First-principles data

K2NiF4-type Sr2RuO4 / rVV10 / spin magnetic moment of Ru 0.57 Bohr magnetons
Ba4Ru3O10 in Cmce / r2SCAN+D3 / spin magnetic moment of Ru 1.07 Bohr magnetons [experiment: ordered moment = 1 μB (for Ru, neutron powder diffraction)]